Computed values

* Zr2SnPtSe8, sheet, +0.8% uniaxial strain along a shortest lattice vector: DFT (LDA) in-plane strain perpendicular to the loading direction -0.214 %
* In3GaP4 (P-43m): DFT (LDA) heat of formation -0.3 eV per atom
* Cu2MnPbTe4 (I-42m, #121), under 4 GPa pressure: DFT (LDA) N(E) within ~0.2 eV of EF 0.357 states/eV per atom, spin polarization around the Fermi energy 41.55 %, max. atomic spin moment ms 3.224 μ_B
* AgOSY (R3m, #160): DFT-PBE (remark: doubtful: it includes the strain energy of another functional's geometry) heat of formation -1.7 eV per atom
* LuP2Pd4 (P4_2/mnm, #136): SevenNet-l3i5 (machine-learned potential) bulk modulus B 128 GPa
* triclinic perovskite bismuth nickelate: DFT (r2SCAN) max. atomic spin moment ms 1.600 μ_B [experiment: ordered moment 1.76 μB (for Ni, 5 K, neutron powder diffraction)]
* ordered Mg0.5Zn0.5Te (P-4m2, #115): MACE-MPA-0 (machine-learned potential) heat of formation -0.7 eV per atom
* ordered Mg0.8Zn0.2O (R-3m, #166): DFT-PBEsol direction-averaged hole mass mh (harmonic mean) 1.221 m_0
* GeHf5N8 (Pm): PW91 (remark: doubtful) direction-averaged hole mass mh (harmonic mean) 1.631 m_0
* IrNi3Si8 (R-3m, #166), biaxially strained by -1.2% in the (0001) plane: PET-MAD-S 1.6 (machine-learned potential) V/N 13 Å^3/atom
* 24R-silicon carbide (R3m, #160): DFT-PBEsol V/N 10 Å^3/atom [experiment: volume 10.37 Å³/atom (24-layer polytype, diffraction)]
* geikielite (magnesium titanate) (R-3, #148), uniaxial strain ε = -1% along [11-20]: DFT-PBEsol strain energy Es 0.885 meV atom⁻¹, axial stress under uniaxial loading (tensile positive) -2.485 GPa
* ordered Cd0.5Zn0.5O (P3m1, #156), uniaxial strain ε = -2% along [0001]: DFT-PBEsol lattice constant a 3.402 Å, unit cell dimension c 5.518 Å, density 6.299 g/cm³, mean distance to the closest neighbouring atom 2.013 Å, minimum distance from Zn to its nearest neighbors 1.934 Å, longest center-to-vertex distance in the Zn coordination polyhedron 2.032 Å
* Ru2IrNi (P-6m2): PET-OMat-S (machine-learned potential) (remark: without LO-TO splitting) highest-frequency Γ mode without LO–TO splitting 249 cm^-1
* MoO12TeW2 (Pmmm, #47): DFT-PBEsol V/N 14 Å^3/atom
* AuBiZr2O6 (P4/mmm), at 6 GPa: DFT-PBEsol V/N 13 Å^3/atom